Calculated properties

formula & symmetry & case & theory & remark & highest optical phonon frequency at Γ [cm-1] & measured \\
\hline
scandium tantalate & I4$_1$/a & - & MACE-MPA-0 (machine-learned potential) & without LO-TO splitting & 780 & - \\
CuIrAg & P4/nmm & - & DFT (PBEsol) & without LO-TO splitting & 249 & - \\
Au$_3$Cs$_3$P$_2$ & R$\bar{3}$m & +2.25% uniaxial strain along [11-20] & DFT (PBEsol) & without LO-TO splitting & 317 & - \\
Pb2Ge3C & Imm2 & on the lattice of Sn2Ge3C & DFT (PBEsol) & without LO-TO splitting & 637 & - \\
Al$_2$Mg$_2$Se$_3$Te$_2$ & P$\bar{3}$m1 & - & r²SCAN+D3(BJ) & without LO-TO splitting & 472 & - \\
Nb4B2SnGe & P-6m2 & - & DFT (PBEsol) & without LO-TO splitting & 633 & - \\
MgSrBaAs$_2$ & Cmc2$_1$ & - & DFT (r2SCAN) & without LO-TO splitting & 270 & - \\
LiNbO2 & P63/mmc & +1% biaxial strain in the (10-10) plane & HISS & without LO-TO splitting & 750 & - \\
Pb$_2$BeMgAs$_4$ & I$\bar{4}$ & - & PET-OMAD-S (machine-learned potential) & without LO-TO splitting & 510 & - \\
V$_2$Na$_2$MgBaO$_8$ & P$\bar{3}$ & - & DFT (PBEsol) & without LO-TO splitting & 902 & - \\
ordered Cd$_{0.4}$Zn$_{0.6}$Se$_{0.2}$Te$_{0.8}$ & R3m & - & DFT (r2SCAN) & without LO-TO splitting & 197 & - \\
Y2S2BrI & Pmm2 & on the lattice of Sc2S2BrI & rVV10 & without LO-TO splitting & 393 & - \\
IrCr & Pmma & - & AM05 & without LO-TO splitting & 281 & - \\
ordered Mg$_{0.5}$Zn$_{0.5}$Se & R$\bar{3}$m & - & DFT (LDA) & without LO-TO splitting & 281 & - \\
ZnCuBa$_2$ & R3m & - & hybrid DFT (HSE06) & without LO-TO splitting & 136 & - \\
W2InGaO8 & Imm2 & at 6 GPa & MACE-MPA-0 (machine-learned potential) & without LO-TO splitting & 754 & - \\
CaLa2Au & R-3m & - & PET-OMat-S (machine-learned potential) & without LO-TO splitting & 121 & - \\
Sr$_2$SiF$_8$ & C2/m & +1% uniaxial strain along [001] & DFT (r2SCAN) & without LO-TO splitting & 808 & - \\
ordered Mg$_{0.5}$Cd$_{0.5}$Se$_{0.5}$S$_{0.5}$ & Pmm2 & -2.25% biaxial strain in the (001) plane, other dimensions held & DFT (r2SCAN) & without LO-TO splitting & 290 & - \\
PtZr$_2$H$_2$ & I4/mmm & - & vdW-DF2 & without LO-TO splitting & 1112 & - \\
Pd$_2$MgCa$_2$ & Immm & +2.4% biaxial strain in the (001) plane & DFT (PBEsol) & without LO-TO splitting & 259 & - \\
Zn$_5$Cd$_2$Te$_7$ & R3m & - & MACE-MPA-0 (machine-learned potential) & without LO-TO splitting & 178 & - \\
CdHe$_2$HfF$_6$ & Fm$\bar{3}$m & - & DFT (r2SCAN) & doubtful: two programs disagree under PBEsol; without LO-TO splitting & 656 & - \\
Mg$_4$KSb$_3$ & P4/mmm & at 2 GPa & HISS+SOC & without LO-TO splitting & 295 & - \\
brookite titanium dioxide & Pbca & +4.5% shear strain between [100] and [001] & DFT (PBEsol) & without LO-TO splitting & 846 & unstrained TiO2 (rutile, P42/mnm): highest zone-centre phonon = 826 cm⁻¹ (Raman) \\
ordered Sc$_{0.4}$In$_{0.4}$Al$_{0.2}$N & R3m & at 4 GPa & DFT (PBEsol) & without LO-TO splitting & 671 & - \\
YRb$_3$Br$_6$ & R$\bar{3}$ & on the lattice of Rb3ScBr6 & DFT (r2SCAN) & without LO-TO splitting & 198 & - \\
AgGa4AlS8 & P-42m & - & hybrid DFT (HSE06) & without LO-TO splitting & 445 & - \\
Zn$_5$HgCdTe$_7$ & R3m & - & DFT (r2SCAN) & without LO-TO splitting & 197 & - \\
potassium fluoroselenite & P2$_1$/m & - & DFT (r2SCAN) & without LO-TO splitting & 908 & - \\
Pb$_3$CGe$_2$ & I$\bar{4}$m2 & - & hybrid DFT (HSE06) & without LO-TO splitting & 418 & - \\
SnCu$_3$ & P6$_3$/mmc & +2.25% shear strain between [1-100] and [11-20] & hybrid DFT (HSE06) & without LO-TO splitting & 204 & - \\